[hybrid DFT (HSE06)] Ba2NdSbO6 (R-3) (remark: 4f levels left out): calculated Eg = 5.73 eV
[hybrid DFT (HSE06)] CsTbS2 (P63/mmc) (remark: 4f levels left out): calculated Eg = 3.07 eV
[DFT (r2SCAN)] zinc-blende BePo (F-43m): calculated Eg = 1.97 eV
[hybrid DFT (HSE06)] AgBiO2 (P21/m): calculated Eg = 2.32 eV
[hybrid DFT (HSE06)] Ca2HgSe3 (Cc): calculated Eg = 2.53 eV
[hybrid DFT (HSE06)] Ag2TiTeO6 (R3): calculated Eg = 2.45 eV
[DD-r2SCANH with spin-orbit coupling] Y2OS2 (P21/c): calculated Eg = 4.06 eV
[hybrid DFT (HSE06)] A-type Pr2O3 (P-3m1) (remark: 4f levels left out): calculated Eg = 5.19 eV; vs observed: optical gap 3.9 eV (at an unstated temperature, on a single crystal)
[hybrid DFT (HSE06)] N3SeS4Cl5 (P21/c): calculated Eg = 3.20 eV
[hybrid DFT (HSE06)] Ca7TiIr16O48 (C2/m): calculated Eg = 1.08 eV
[DD-RSH-CAM with spin-orbit coupling] Pb2Pa2O7 (Fd-3m): calculated Eg = 3.51 eV
[DD-RSH-CAM with spin-orbit coupling] Zn2BeO3 (Imm2): calculated Eg = 5.16 eV
[DFT (r2SCAN)] InAsTe3 (Cm): calculated Eg = 0.00 eV
[hybrid DFT (HSE06)] SmIO5 (C2/c) (remark: 4f levels left out): calculated Eg = 3.18 eV
[GW (G₀W₀@r2SCAN)] BiInTe3 (P21/m), start: r²SCAN: calculated Eg = 0.77 eV
[DD-r2SCANH with spin-orbit coupling] Rb2LiYI6 (Fm-3m): calculated Eg = 5.01 eV
[DFT (r2SCAN)] Ra2Sb2O7 (P-1): calculated Eg = 2.82 eV
[hybrid DFT (HSE06)] VSi23O48 (P1): calculated Eg = 3.10 eV
[DFT (r2SCAN)] RbY3Pt8 (R3m): calculated Eg = 0.00 eV
[DFT (r2SCAN)] Ba8Sr23LuO32 (P4/mmm): calculated Eg = 0.00 eV
[hybrid DFT (HSE06)] AlSe (R3m): calculated Eg = 1.86 eV
[DFT (r2SCAN)] CaMgSi (Pnma): calculated Eg = 0.16 eV; vs observed: band gap 0.26 eV (photoemission)
[G0W0 with spin-orbit coupling] ullmannite-type IrSbSe: calculated Eg = 1.64 eV
[hybrid DFT (HSE06)] Cd2Sn2SbP3 (C2): calculated Eg = 0.80 eV
[hybrid DFT (HSE06)] HgGe15Si16S48 (P1): calculated Eg = 2.45 eV
[DFT (r2SCAN)] Sr2CaP2 (Cmc21): calculated Eg = 1.74 eV
[r2SCANh] Li2MnN2 (P-3m1): calculated Eg = 2.04 eV
[HSE06 with spin-orbit coupling] cubic GaAs: calculated Eg = 1.33 eV; vs observed: band gap 1.43 eV (zincblende)
[hybrid DFT (HSE06)] Tl2O3 (R-3c): calculated Eg = 0.00 eV; vs observed: Tl2O3 (Ia-3): band gap 1.4 eV
[r2SCAN+D4] Ta2MoTe6 (C2/m): calculated Eg = 0.00 eV
[DD-r2SCANH with spin-orbit coupling] TlF3 (Pnma): calculated Eg = 4.84 eV
[HSE06+D3] In3Ge2Se6 (P312), ISPIN = 1: calculated Eg = 0.00 eV